DFT results

| formula | symmetry | theory | remark | volume per atom [A^3/atom] | expt. |
|---|---|---|---|---|---|
| GaInO3 | R3c | GGA-PBE | - | 11.6 | GaInO3 (P63/mmc): volume 11.42 Å³/atom (diffraction) |
| Hf₄CP₄ | I4/mmm, #139 | GGA-PBEsol | - | 23.3 | - |
| c-Si | - | GGA-PBE | - | 20.5 | volume 20.02 Å³/atom (298 K, diffraction) |
| Ge₂N₂O | Imm2, #44 | PBE+D3(BJ) | - | 13.9 | Ge2N2O (Cmc21): volume 13.68 Å³/atom (diffraction) |
| ScTaB₂ | Pmn2₁, #31 | PET-MAD-S 1.6 (machine-learned potential) | - | 12.0 | - |
| WVO₄ | Cmmm, #65 | MACE-MPA-0 (machine-learned potential) | doubtful: it relaxed to a cell whose proportions differ from the given one's by over 8% | 11.5 | - |
| Ga₃As₂P | I-4m2, #119 | GGA-PBE | - | 22.7 | - |
| Cd₁₀Hg₂SeSTe₁₀ | P1, #1 | SevenNet-0 (machine-learned potential) | - | 35.0 | - |
| Ta₂SSe₃ | Pm, #6 | PBE+D3(BJ) | - | 20.6 | - |
| Mg₆SbAs₃ | Cm, #8 | r²SCAN | - | 22.5 | - |
| PtNiGe₂ | Pmn2₁, #31 | GGA-PBEsol | - | 14.7 | - |
| Hf₆Co₃NiSi₆ | Cm, #8 | SevenNet-l3i5 (machine-learned potential) | - | 15.2 | - |